Calculated properties

Crystal; Space group; Case; Functional; Result; experiment
SrLa2Cu2O6; I4/mmm; -; SevenNet-0 (machine-learned potential); volume 13.6 Å³/atom; -
Nb2CN; P4/nmm; +1.5% uniaxial strain along [001]; DFT (PBE); computed band gap 0.00 eV; -
Ge3Si; P-6m2; ε_[0001] = +2%, uniaxial; DFT (PBEsol); "lattice constant a 3.955 Å; lattice constant c 13.27 Å; density 4.543 g/cm³; mean distance to the nearest neighbour 2.429 Å; shortest distance from Si to its first shell of neighbours 2.399 Å; longest distance from Si to its first shell of neighbours 2.427 Å"; -
MoReS3Te; P3m1; -; DFT (PBE); magnetic moment 0.06 μB/atom; -
GaAl3N4; P-43m; -; DFT (PBEsol); computed smallest direct gap 3.308 eV; Al0.75Ga0.25N (alloy, wurtzite, P63mc): band gap 5.25 eV (film, 300 K, deep-UV photoluminescence)
InAl4P5; R3m; -; PET-OMAD-S (machine-learned potential); bulk modulus 78 GPa; -
RbKLa2Se4; C2/m; -; PET-OMat-S+D3(BJ) (machine-learned potential); volume 32.4 Å³/atom; -
Si2GeSn; P3m1; (0001) in-plane biaxial strain of -1.5%; DFT (PBE); strain normal to the (0001) plane 0.521 %; -
RhCu; R-3m; at 12 gigapascals; DFT (r2SCAN); "density of states within about 0.2 eV of the Fermi level 1.146 states/eV per atom; mean Fermi velocity 3.946 10⁵ m/s; enthalpy relative to the Cmmm structure -100.5 meV/atom"; -
Pd3Ni5; P2/m; -; MACE-MPA-0 (machine-learned potential); "shear modulus (Hill average) 77.28 GPa; Young's modulus (Hill average) 203.4 GPa"; -
Mn2PI; P3m1; -; rev-vdW-DF2; volume 23.1 Å³/atom; -
cubic perovskite SrNbO3; Pm-3m; -; DFT-LDA; volume 12.7 Å³/atom; SrNbO3 (Pnma): volume 13.07 Å³/atom (diffraction)
NbRu; P4/mmm; at 3 GPa; optB88-vdW; "density of states within about 0.2 eV of the Fermi level 1.225 states/eV per atom; mean Fermi velocity 4.482 10⁵ m/s"; -
In2TlScCl6; Fm-3m; at 8 gigapascals; DFT (PBEsol); volume 25.6 Å³/atom; -
Ga3AlAs4; P3m1; -; revPBE; volume 24.3 Å³/atom; -
Mg5S3Se2; R3m; -; DFT (PBEsol); electron effective mass 0.23 m_e; -